DFT results

r2SCAN predicts that Li7TaO6 (R3) has a κph,a (300 K, r2SCAN BTE) of 3.40 W/m·K, a BTE-calculated b-direction phonon thermal conductivity κph at 300 K in r2SCAN of 3.40 W/m·K, a c-axis lattice thermal conductivity at 300 K from the Boltzmann transport equation with r2SCAN of 4.68 W/m·K, a mean free path above which phonons carry half of the heat at 300 K (Boltzmann transport, r²SCAN) of 27.5 nm, an average lattice thermal conductivity κL at 300 K without isotope scattering (Boltzmann transport equation, r2SCAN) of 3.84 W/m·K and a 4-phonon to total scattering rate ratio for heat-carrying modes (phonon BTE, r2SCAN, 300 K) of 6.3 %.

r2SCAN+rVV10 gives Cd₂TeSe (R3m) a κph,a (300 K, r2SCAN BTE) of 3.56 W/m·K, a BTE-calculated b-direction phonon thermal conductivity κph at 300 K in r2SCAN of 3.56 W/m·K, a c-axis lattice thermal conductivity at 300 K from the Boltzmann transport equation with r2SCAN of 3.49 W/m·K, a mean free path above which phonons carry half of the heat at 300 K (Boltzmann transport, r²SCAN) of 90.8 nm, an average lattice thermal conductivity κL at 300 K without isotope scattering (Boltzmann transport equation, r2SCAN) of 3.58 W/m·K and a 4-phonon to total scattering rate ratio for heat-carrying modes (phonon BTE, r2SCAN, 300 K) of 32.0 %.

r2SCAN gives Li₂MgSi (P4̄3m) a κph,a (300 K, r2SCAN BTE) of 3.50 W/m·K, a BTE-calculated b-direction phonon thermal conductivity κph at 300 K in r2SCAN of 3.50 W/m·K, a c-axis lattice thermal conductivity at 300 K from the Boltzmann transport equation with r2SCAN of 3.50 W/m·K, a mean free path above which phonons carry half of the heat at 300 K (Boltzmann transport, r²SCAN) of 13.5 nm, an average lattice thermal conductivity κL at 300 K without isotope scattering (Boltzmann transport equation, r2SCAN) of 3.53 W/m·K and a 4-phonon to total scattering rate ratio for heat-carrying modes (phonon BTE, r2SCAN, 300 K) of 11.7 %.

r2SCAN predicts that Zn₂Si₂SbP₃ (C2) has a κph,a (300 K, r2SCAN BTE) of 19.50 W/m·K, a BTE-calculated b-direction phonon thermal conductivity κph at 300 K in r2SCAN of 16.58 W/m·K, a c-axis lattice thermal conductivity at 300 K from the Boltzmann transport equation with r2SCAN of 19.88 W/m·K, a mean free path above which phonons carry half of the heat at 300 K (Boltzmann transport, r²SCAN) of 395.2 nm, an average lattice thermal conductivity κL at 300 K without isotope scattering (Boltzmann transport equation, r2SCAN) of 19.43 W/m·K and a 4-phonon to total scattering rate ratio for heat-carrying modes (phonon BTE, r2SCAN, 300 K) of 6.1 %.

r2SCAN predicts that CaMg2As2 (P-3m1) has a κph,a (300 K, r2SCAN BTE) of 7.32 W/m·K, a BTE-calculated b-direction phonon thermal conductivity κph at 300 K in r2SCAN of 7.32 W/m·K, a c-axis lattice thermal conductivity at 300 K from the Boltzmann transport equation with r2SCAN of 5.97 W/m·K, a mean free path above which phonons carry half of the heat at 300 K (Boltzmann transport, r²SCAN) of 26.3 nm, an average lattice thermal conductivity κL at 300 K without isotope scattering (Boltzmann transport equation, r2SCAN) of 6.97 W/m·K and a 4-phonon to total scattering rate ratio for heat-carrying modes (phonon BTE, r2SCAN, 300 K) of 7.1 %.

r2SCAN predicts that IrF₄ (Fdd2) (remark: without scattering by spins) has a κph,a (300 K, r2SCAN BTE) of 5.11 W/m·K, a BTE-calculated b-direction phonon thermal conductivity κph at 300 K in r2SCAN of 5.94 W/m·K, a c-axis lattice thermal conductivity at 300 K from the Boltzmann transport equation with r2SCAN of 2.53 W/m·K, an average lattice thermal conductivity κL at 300 K without isotope scattering (Boltzmann transport equation, r2SCAN) of 4.53 W/m·K and a LTC in the direction of easiest heat flow at 300 K from the phonon Boltzmann equation at the r2SCAN level of 5.94 W/m·K.

r2SCAN+rVV10 gives Ca₃Si₂P₄ (P2₁/c) a κph,a (300 K, r2SCAN BTE) of 6.72 W/m·K, a BTE-calculated b-direction phonon thermal conductivity κph at 300 K in r2SCAN of 6.10 W/m·K, a c-axis lattice thermal conductivity at 300 K from the Boltzmann transport equation with r2SCAN of 7.78 W/m·K, a mean free path above which phonons carry half of the heat at 300 K (Boltzmann transport, r²SCAN) of 53.0 nm, an average lattice thermal conductivity κL at 300 K without isotope scattering (Boltzmann transport equation, r2SCAN) of 6.89 W/m·K and a 4-phonon to total scattering rate ratio for heat-carrying modes (phonon BTE, r2SCAN, 300 K) of 4.3 %.

r2SCAN+rVV10 predicts that InGeSe₃ (P3̄1m) has a κph,a (300 K, r2SCAN BTE) of 4.53 W/m·K, a BTE-calculated b-direction phonon thermal conductivity κph at 300 K in r2SCAN of 4.53 W/m·K, a c-axis lattice thermal conductivity at 300 K from the Boltzmann transport equation with r2SCAN of 1.29 W/m·K, a mean free path above which phonons carry half of the heat at 300 K (Boltzmann transport, r²SCAN) of 51.3 nm, an average lattice thermal conductivity κL at 300 K without isotope scattering (Boltzmann transport equation, r2SCAN) of 3.49 W/m·K and a 4-phonon to total scattering rate ratio for heat-carrying modes (phonon BTE, r2SCAN, 300 K) of 6.5 %.

r2SCAN gives Ba₂Bi₂O₅ (P2₁/c) a κph,a (300 K, r2SCAN BTE) of 1.37 W/m·K, a BTE-calculated b-direction phonon thermal conductivity κph at 300 K in r2SCAN of 1.26 W/m·K, a c-axis lattice thermal conductivity at 300 K from the Boltzmann transport equation with r2SCAN of 1.36 W/m·K, a mean free path above which phonons carry half of the heat at 300 K (Boltzmann transport, r²SCAN) of 5.4 nm, an average lattice thermal conductivity κL at 300 K without isotope scattering (Boltzmann transport equation, r2SCAN) of 1.30 W/m·K and a 4-phonon to total scattering rate ratio for heat-carrying modes (phonon BTE, r2SCAN, 300 K) of 13.9 %.

r2SCAN gives Mg₃V₂O₈ (Cmce) a κph,a (300 K, r2SCAN BTE) of 9.28 W/m·K, a BTE-calculated b-direction phonon thermal conductivity κph at 300 K in r2SCAN of 8.66 W/m·K, a c-axis lattice thermal conductivity at 300 K from the Boltzmann transport equation with r2SCAN of 10.61 W/m·K, a mean free path above which phonons carry half of the heat at 300 K (Boltzmann transport, r²SCAN) of 51.2 nm, an average lattice thermal conductivity κL at 300 K without isotope scattering (Boltzmann transport equation, r2SCAN) of 9.57 W/m·K and a 4-phonon to total scattering rate ratio for heat-carrying modes (phonon BTE, r2SCAN, 300 K) of 3.0 %.

r2SCAN gives beta-Y2Si2O7 (C2/m) a κph,a (300 K, r2SCAN BTE) of 10.77 W/m·K, a BTE-calculated b-direction phonon thermal conductivity κph at 300 K in r2SCAN of 6.03 W/m·K, a c-axis lattice thermal conductivity at 300 K from the Boltzmann transport equation with r2SCAN of 8.26 W/m·K, a mean free path above which phonons carry half of the heat at 300 K (Boltzmann transport, r²SCAN) of 35.8 nm, an average lattice thermal conductivity κL at 300 K without isotope scattering (Boltzmann transport equation, r2SCAN) of 8.36 W/m·K and a 4-phonon to total scattering rate ratio for heat-carrying modes (phonon BTE, r2SCAN, 300 K) of 16.3 %. When it is measured, the thermal conductivity is 5.4 W/(m K) (295 K) and the thermal conductivity is 6.3 W/(m K) (polycrystal, 295 K, steady-state thermoreflectance).

r2SCAN+rVV10 predicts that KInTe₂ (I4/mcm) has a κph,a (300 K, r2SCAN BTE) of 1.10 W/m·K, a BTE-calculated b-direction phonon thermal conductivity κph at 300 K in r2SCAN of 1.10 W/m·K, a c-axis lattice thermal conductivity at 300 K from the Boltzmann transport equation with r2SCAN of 3.11 W/m·K, a mean free path above which phonons carry half of the heat at 300 K (Boltzmann transport, r²SCAN) of 22.2 nm, an average lattice thermal conductivity κL at 300 K without isotope scattering (Boltzmann transport equation, r2SCAN) of 1.79 W/m·K and a 4-phonon to total scattering rate ratio for heat-carrying modes (phonon BTE, r2SCAN, 300 K) of 13.0 %.

r2SCAN+rVV10 predicts that ZnInAsTe (R3m) has a κph,a (300 K, r2SCAN BTE) of 13.14 W/m·K, a BTE-calculated b-direction phonon thermal conductivity κph at 300 K in r2SCAN of 13.14 W/m·K, a c-axis lattice thermal conductivity at 300 K from the Boltzmann transport equation with r2SCAN of 10.56 W/m·K, a mean free path above which phonons carry half of the heat at 300 K (Boltzmann transport, r²SCAN) of 201.3 nm, an average lattice thermal conductivity κL at 300 K without isotope scattering (Boltzmann transport equation, r2SCAN) of 12.47 W/m·K and a 4-phonon to total scattering rate ratio for heat-carrying modes (phonon BTE, r2SCAN, 300 K) of 15.2 %.

r2SCAN+rVV10 gives Ag₂MgSiTe₄ (I4̄2m) a κph,a (300 K, r2SCAN BTE) of 1.11 W/m·K, a BTE-calculated b-direction phonon thermal conductivity κph at 300 K in r2SCAN of 1.11 W/m·K, a c-axis lattice thermal conductivity at 300 K from the Boltzmann transport equation with r2SCAN of 0.73 W/m·K, a mean free path above which phonons carry half of the heat at 300 K (Boltzmann transport, r²SCAN) of 12.7 nm, an average lattice thermal conductivity κL at 300 K without isotope scattering (Boltzmann transport equation, r2SCAN) of 1.00 W/m·K and a 4-phonon to total scattering rate ratio for heat-carrying modes (phonon BTE, r2SCAN, 300 K) of 27.0 %.

r2SCAN gives double perovskite Sr₂EuSbO₆ (remark: without scattering by spins) a κph,a (300 K, r2SCAN BTE) of 3.14 W/m·K, a BTE-calculated b-direction phonon thermal conductivity κph at 300 K in r2SCAN of 3.00 W/m·K, a c-axis lattice thermal conductivity at 300 K from the Boltzmann transport equation with r2SCAN of 3.16 W/m·K, an average lattice thermal conductivity κL at 300 K without isotope scattering (Boltzmann transport equation, r2SCAN) of 3.09 W/m·K and a LTC in the direction of easiest heat flow at 300 K from the phonon Boltzmann equation at the r2SCAN level of 3.17 W/m·K.

r2SCAN predicts that Dy₃GaO₆ (Cmc2₁) has a κph,a (300 K, r2SCAN BTE) of 5.64 W/m·K, a BTE-calculated b-direction phonon thermal conductivity κph at 300 K in r2SCAN of 4.88 W/m·K, a c-axis lattice thermal conductivity at 300 K from the Boltzmann transport equation with r2SCAN of 7.28 W/m·K, a mean free path above which phonons carry half of the heat at 300 K (Boltzmann transport, r²SCAN) of 69.8 nm, an average lattice thermal conductivity κL at 300 K without isotope scattering (Boltzmann transport equation, r2SCAN) of 5.95 W/m·K and a 4-phonon to total scattering rate ratio for heat-carrying modes (phonon BTE, r2SCAN, 300 K) of 5.1 %.

r2SCAN gives B20 RuGe (P2₁3) a κph,a (300 K, r2SCAN BTE) of 8.93 W/m·K, a BTE-calculated b-direction phonon thermal conductivity κph at 300 K in r2SCAN of 8.93 W/m·K, a c-axis lattice thermal conductivity at 300 K from the Boltzmann transport equation with r2SCAN of 8.93 W/m·K, a mean free path above which phonons carry half of the heat at 300 K (Boltzmann transport, r²SCAN) of 33.6 nm, an average lattice thermal conductivity κL at 300 K without isotope scattering (Boltzmann transport equation, r2SCAN) of 9.31 W/m·K and a 4-phonon to total scattering rate ratio for heat-carrying modes (phonon BTE, r2SCAN, 300 K) of 4.6 %.

r2SCAN predicts that wollastonite (CaSiO₃) (P1̄) has a κph,a (300 K, r2SCAN BTE) of 4.46 W/m·K, a BTE-calculated b-direction phonon thermal conductivity κph at 300 K in r2SCAN of 5.73 W/m·K, a c-axis lattice thermal conductivity at 300 K from the Boltzmann transport equation with r2SCAN of 3.65 W/m·K, a mean free path above which phonons carry half of the heat at 300 K (Boltzmann transport, r²SCAN) of 38.5 nm, an average lattice thermal conductivity κL at 300 K without isotope scattering (Boltzmann transport equation, r2SCAN) of 4.64 W/m·K and a 4-phonon to total scattering rate ratio for heat-carrying modes (phonon BTE, r2SCAN, 300 K) of 9.3 %. When CaSiO3 (P-1) is measured, the thermal conductivity is 4.03 W/(m K) (wollastonite, polycrystal, 298 K, average over crystal orientations) and the thermal conductivity is 2.5 W/(m K) (wollastonite).

r2SCAN+rVV10 predicts that NbTe₄Br (C2/c) has a κph,a (300 K, r2SCAN BTE) of 1.54 W/m·K, a BTE-calculated b-direction phonon thermal conductivity κph at 300 K in r2SCAN of 0.57 W/m·K, a c-axis lattice thermal conductivity at 300 K from the Boltzmann transport equation with r2SCAN of 3.84 W/m·K, a mean free path above which phonons carry half of the heat at 300 K (Boltzmann transport, r²SCAN) of 24.5 nm, an average lattice thermal conductivity κL at 300 K without isotope scattering (Boltzmann transport equation, r2SCAN) of 1.90 W/m·K and a 4-phonon to total scattering rate ratio for heat-carrying modes (phonon BTE, r2SCAN, 300 K) of 9.3 %.

r2SCAN predicts that monoclinic Sr₂CaWO₆ has a κph,a (300 K, r2SCAN BTE) of 2.68 W/m·K, a BTE-calculated b-direction phonon thermal conductivity κph at 300 K in r2SCAN of 2.48 W/m·K, a c-axis lattice thermal conductivity at 300 K from the Boltzmann transport equation with r2SCAN of 2.76 W/m·K, a mean free path above which phonons carry half of the heat at 300 K (Boltzmann transport, r²SCAN) of 28.0 nm, an average lattice thermal conductivity κL at 300 K without isotope scattering (Boltzmann transport equation, r2SCAN) of 2.70 W/m·K and a 4-phonon to total scattering rate ratio for heat-carrying modes (phonon BTE, r2SCAN, 300 K) of 10.7 %.

r2SCAN+rVV10 predicts that BaSrMgSb2 (Cmc21) has a κph,a (300 K, r2SCAN BTE) of 2.57 W/m·K, a BTE-calculated b-direction phonon thermal conductivity κph at 300 K in r2SCAN of 1.50 W/m·K, a c-axis lattice thermal conductivity at 300 K from the Boltzmann transport equation with r2SCAN of 1.69 W/m·K, a mean free path above which phonons carry half of the heat at 300 K (Boltzmann transport, r²SCAN) of 20.8 nm, an average lattice thermal conductivity κL at 300 K without isotope scattering (Boltzmann transport equation, r2SCAN) of 1.94 W/m·K and a 4-phonon to total scattering rate ratio for heat-carrying modes (phonon BTE, r2SCAN, 300 K) of 9.6 %.

r2SCAN predicts that marcasite-type RuAs2 (Pnnm) has a κph,a (300 K, r2SCAN BTE) of 33.49 W/m·K, a BTE-calculated b-direction phonon thermal conductivity κph at 300 K in r2SCAN of 33.56 W/m·K, a c-axis lattice thermal conductivity at 300 K from the Boltzmann transport equation with r2SCAN of 36.75 W/m·K, a mean free path above which phonons carry half of the heat at 300 K (Boltzmann transport, r²SCAN) of 47.1 nm, an average lattice thermal conductivity κL at 300 K without isotope scattering (Boltzmann transport equation, r2SCAN) of 38.04 W/m·K and a 4-phonon to total scattering rate ratio for heat-carrying modes (phonon BTE, r2SCAN, 300 K) of 5.8 %. In the lab, it shows a thermal conductivity of 16 W/(m K) (polycrystal, 295 K, laser flash).

r2SCAN+rVV10 gives CsLaZnTe₃ (Cmcm) a κph,a (300 K, r2SCAN BTE) of 1.45 W/m·K, a BTE-calculated b-direction phonon thermal conductivity κph at 300 K in r2SCAN of 0.39 W/m·K, a c-axis lattice thermal conductivity at 300 K from the Boltzmann transport equation with r2SCAN of 0.81 W/m·K, a mean free path above which phonons carry half of the heat at 300 K (Boltzmann transport, r²SCAN) of 12.2 nm, an average lattice thermal conductivity κL at 300 K without isotope scattering (Boltzmann transport equation, r2SCAN) of 0.89 W/m·K and a 4-phonon to total scattering rate ratio for heat-carrying modes (phonon BTE, r2SCAN, 300 K) of 11.1 %.

r2SCAN+rVV10 predicts that Y₃InSe₆ (Cmc2₁) has a κph,a (300 K, r2SCAN BTE) of 2.24 W/m·K, a BTE-calculated b-direction phonon thermal conductivity κph at 300 K in r2SCAN of 1.68 W/m·K, a c-axis lattice thermal conductivity at 300 K from the Boltzmann transport equation with r2SCAN of 2.50 W/m·K, a mean free path above which phonons carry half of the heat at 300 K (Boltzmann transport, r²SCAN) of 45.6 nm, an average lattice thermal conductivity κL at 300 K without isotope scattering (Boltzmann transport equation, r2SCAN) of 2.16 W/m·K and a 4-phonon to total scattering rate ratio for heat-carrying modes (phonon BTE, r2SCAN, 300 K) of 4.8 %.